DFT results

crystal; space group; lab value; functional; atomic volume [Å^3/atom]
RbIO3; R3m; RbIO3 (Pm-3m): volume = 18.47 Å³/atom (diffraction); r2SCAN meta-GGA; 19
ZnPb2Ba2F10; #139; -; r2SCAN meta-GGA; 16
SnCoHf; #216; -; r2SCAN meta-GGA; 19
ScCaNaBr6; #9; -; r2SCAN+rVV10; 30
BeIr2; #140; -; DFT (PBE); 12
Ba2ZnSb; Fm-3m; -; r2SCAN meta-GGA; 36
NiGdBC; #129; -; r2SCAN meta-GGA; 12
MgAgAs-type PbAuY; -; volume = 25.39 Å³/atom (diffraction); r2SCAN+rVV10; 26
Nd4SrS5F4; #129; -; r2SCAN meta-GGA; 19
Cd2Cs3Cl2F5; #139; -; r2SCAN meta-GGA; 23
kieserite-type MgSeO4·H2O; C2/c; -; DFT (PBEsol); 11
La4N2S3; #58; -; r2SCAN meta-GGA; 24